{"formula": "C54 Al2Ru", "case": "+2% uniaxial deformation along [100]", "xc": "PET-MAD-S 1.6 (machine-learned potential)", "remark": "without LO-TO splitting", "top zone-centre optical mode [cm⁻¹]": 457}
{"formula": "ZrSnBa2O6", "sg": "P4/mmm", "xc": "PBE", "direction-averaged hole mass m_h (harmonic mean) [mₑ]": 1.372}
{"formula": "ZnHg6S7", "sg": "I-4m2", "xc": "Stillinger-Weber (force field)", "cell volume per atom [Å^3/atom]": 24}
{"formula": "Li2ZrMoO4", "sg": "P-6m2", "xc": "PBEsol", "cell volume per atom [Å^3/atom]": 10}
{"formula": "open-framework Si (Si24)", "case": "ε_biax = -3% in the (100) plane", "experiment": "unstrained Si (phase not stated): hole mass 0.16 m_e (smallest effective mass)", "xc": "PBEsol", "remark": "doubtful: the gap is so narrow that the bands may be inverted", "direction-averaged hole mass m_h (harmonic mean) [mₑ]": 0.293}
{"formula": "ZrSiC2", "sg": "P3m1", "case": "+1.6% biaxial strain in the (0001) plane", "xc": "HSE06@PBE", "theoretical band gap E_g [eV]": 1.7}
{"formula": "PdPtNa4F12", "sg": "R-3m", "xc": "PBE0@PBE", "theoretical smallest direct gap [eV]": 4.469}
{"formula": "Ge8Se3Te5", "sg": "Cm", "xc": "PET-OMAD-S (machine-learned potential)", "min. optical phonon freq. at Γ (imag. as negative) [cm⁻¹]": 31.62}
{"formula": "pyrite-type CdSe2", "xc": "PBE", "remark": "doubtful: it includes the strain energy of another functional's geometry", "formation enthalpy [eV/atom]": -0.3}
{"formula": "FeCo2CSn", "sg": "P4/mmm", "xc": "PBE", "remark": "doubtful", "net magnetic moment μ [Bohr magnetons per atom]": 0.5}
{"formula": "TaBiO4", "sg": "Pmn21", "xc": "SevenNet-l3i5 (machine-learned potential)", "formation enthalpy [eV/atom]": -2.0}
{"formula": "Ti3HfO8", "sg": "Cm", "case": "ε_biax = +1.2% in the (010) plane", "xc": "PBEsol", "first-shell Hf bond distance (max.) [Å]": 2.229, "strain along the (010) plane normal [%]": -0.942}
{"formula": "GeSiO4", "sg": "P321", "case": "ε_biax = -1.6% in the (0001) plane", "xc": "PBE", "theoretical band gap E_g [eV]": 3.5}
{"formula": "IrCoAl2", "sg": "P4/mmm", "xc": "vdW-DF", "density of states within about 0.2 eV of the Fermi energy [states/eV per atom]": 0.298, "mean magnitude of the group velocity on the Fermi surface [10⁵ m/s]": 4.220, "electron spin polarization in an energy window around E_F [%]": 22.07, "largest on-site spin moment [μ_B]": 0.304}
{"formula": "In3Ge", "sg": "Fm-3m", "xc": "PBEsol", "theoretical density [g cm⁻³]": 7.272, "mean nearest-neighbour distance [Å]": 3.139, "unit-cell edge length a [Å]": 7.249, "mean distance d_avg of the 8 nearest atoms from the Ge site [Å]": 3.139}
{"formula": "Ba2Sb", "sg": "I4/mmm", "case": "+3.6% shear strain between [110] and [001]", "xc": "PBE", "density of states within about 0.2 eV of the Fermi energy [states/eV per atom]": 0.601, "strain energy per atom [meV per atom]": 2.023, "shear component of the stress tensor [GPa]": 0.419}
{"formula": "BaSrW2O8", "sg": "I-4", "case": "+1.5% biaxial strain in the (001) plane", "xc": "PBEsol", "unit-cell edge length a [Å]": 5.605, "c-axis lattice parameter [Å]": 12.02, "theoretical density [g cm⁻³]": 6.337, "mean nearest-neighbour distance [Å]": 1.936, "smallest first-neighbour distance of oxygen [Å]": 1.795, "first-shell O bond distance (max.) [Å]": 1.798}
{"formula": "rocksalt AgCl", "sg": "Fm-3m", "case": "+1% biaxial strain parallel to (001), zero out-of-plane strain", "xc": "TASK", "direction-averaged hole mass m_h (harmonic mean) [mₑ]": 0.659}
{"formula": "NbLaBa2O6", "sg": "C2/m", "xc": "HSE06@PBE", "theoretical band gap E_g [eV]": 5.0}
{"formula": "NbSSe", "sg": "P-3m1", "case": "P-3m1 ordering, 15% unlike pairs", "xc": "PBE+D3(BJ)", "theoretical density [g cm⁻³]": 5.691, "mean nearest-neighbour distance [Å]": 2.527, "unit-cell edge length a [Å]": 3.361, "c-axis lattice parameter [Å]": 24.33}
{"formula": "TiNbBa2O6", "sg": "P4/mmm", "case": "sheared by +4.5% between the [100] and [001] axes", "xc": "PET-OMat-S (machine-learned potential)", "remark": "without LO-TO splitting", "top zone-centre optical mode [cm⁻¹]": 611}
{"formula": "SnGeTiSiO8", "sg": "I-4m2", "case": "under 10 GPa", "xc": "PBE0", "theoretical band gap E_g [eV]": 4.3}
{"formula": "cubic perovskite TaSrO3", "experiment": "TaSrO3 (Pm-3m): a = 4.05 Å (film, 74 nm, FFT of cross-sectional TEM image)", "xc": "PBEsol", "theoretical density [g cm⁻³]": 8.069, "mean nearest-neighbour distance [Å]": 2.179, "unit-cell edge length a [Å]": 4.024, "mean distance d_avg of the 6 nearest atoms from the Ta site [Å]": 2.012}
{"formula": "GaAlCu2Se4", "sg": "P-3m1", "xc": "SevenNet-0 (machine-learned potential)", "formation enthalpy [eV/atom]": -0.4}